DFT results

Experiment gives YOF (R-3m) a formation enthalpy of -1235 kJ/mol (powder, 298 K, oxide melt drop solution calorimetry).
Task: estimate the r²SCAN result for trigonal yttrium oxyfluoride.
Answer: E_f -4.21 eV atom⁻¹

Q: What does HSE06 (on a learned potential's structures, which DFT didn't relax again where its forces were small, with any size correction from that potential's own relaxations, and in HSE06's lattice) give for dolomite-type barium titanium borate (R-3)?
A: The HSE06-calculated migration energy E_m of Cu_i along the easiest route is 0.125 eV.

Q: What does r²SCAN give for HfNiAu (Pnma)?
A: The shear modulus is 53 GPa and the modulus of elasticity is 145 GPa.

Q: What does the study of adsorption in HSE06+D4 (starting from r²SCAN+rVV10's structures) give for the (110) facet of CuHg2InS4 (Pmn21)?
A: The C adsorption energy (HSE06+D4) is 4.90 eV.

Task: estimate the r²SCAN result for Fe2BeSi (I4/mmm).
Answer: site magnetic moment (max.) 1.55 μB, net magnetization 0.00 T, magnitude of the spin polarisation P at the Fermi energy 0.00 % and FM stabilisation energy against the most favourable competing order -33 meV per magnetic atom

Q: What does r²SCAN give for SrPd (Cmcm)?
A: The shear modulus is 21 GPa and the modulus of elasticity is 54 GPa.

Q: What does r²SCAN give for the (001) surface of Cu3SiTe4 (I-42m)?
A: The r2SCAN-calculated energy of nondissociative adsorption of NH3 is -0.42 eV.

Q: What does r²SCAN give for the (11-21) facet of TiWSi (P-62m)?
A: The γ_surf is 2.40 J/m².

Task: estimate the r²SCAN result for RhPt7 (Fm-3m).
Answer: site magnetic moment (max.) 0.84 μB, net magnetization 0.32 T and magnitude of the spin polarisation P at the Fermi energy 13 %

Q: What does r²SCAN, against HSE06's band edges give for In on Si's site in KSi2P3 (C2/c)?
A: The acceptor ionization energy is 0.45 eV and the depth of the deepest CTL from the closest band edge is 0.45 eV.

Q: What does HSE give for RbPrZnSe3 (Cmcm) (remark: 4f levels left out)?
A: The theoretical band-gap energy is 2.85 eV.

Q: What does r²SCAN give for the (101) facet of Hf2V2C3 (C2/m)?
A: The γ_surf is 2.38 J/m².

Q: What does r²SCAN give for Sc6Os7Al16 (Fm-3m)?
A: The ρ is 7.18 g cm⁻³, the energy relative to competing phases is 3 meV atom⁻¹, the cohesive energy (E_coh) is 5.43 eV atom⁻¹ and the density of states at the Fermi energy is 0.44 per eV per atom.

Q: What does r²SCAN give for Nd2MgIr2 (Immm)?
A: The shear modulus is 29 GPa and the modulus of elasticity is 80 GPa.

Task: estimate the r²SCAN result for Mn5Fe (P-3m1).
Answer: site magnetic moment (max.) 3.81 μB, net magnetization 0.32 T, magnitude of the spin polarisation P at the Fermi energy 20 % and FM stabilisation energy against the most favourable competing order -174 meV per magnetic atom

Task: estimate the r²SCANh result for NaTl7Ti8W8O40F8 (Cm).
Answer: net spin moment 0.00 μ_B/atom

Q: What does r²SCAN give for ScMg2Ni (I4/mmm)?
A: The E_f is -0.19 eV atom⁻¹.

Task: estimate the r²SCAN result for ZrNi15Sb4 (P4/mmm).
Answer: volume 12.6 Å³ per atom

Q: What does r²SCAN+rVV10 give for K3TlPr4Te8 (R-3m)?
A: The ρ is 5.30 g cm⁻³ and the energy relative to competing phases is 0 meV atom⁻¹.

Q: What does r²SCANh give for BaZnAsF (P4/nmm)?
A: The theoretical band-gap energy is 1.09 eV.

Q: What does G0W0 with spin-orbit coupling give for PbZrO4 (I41/a)?
A: The theoretical band-gap energy is 3.06 eV.

Q: What does HSE give for Cu6MoO8 (Pm-3)?
A: The theoretical band-gap energy is 2.51 eV.

Task: estimate the r²SCAN result for the (01-15) facet of CdGaSbS (R3m) (remark: may be polar).
Answer: γ_surf 0.65 J/m²

Task: estimate the r²SCAN+rVV10 result for Ca4Cd3Pb (I4/mmm).
Answer: elongation of the equilibrium morphology 1.03, degree of flatness of the equilibrium particle shape 1, average surface energy of the equilibrium crystal shape 0.81 J/m², formation energy E_f of 5 nm NPs -0.297 eV atom⁻¹ and Wadell sphericity of the Wulff polyhedron 0.93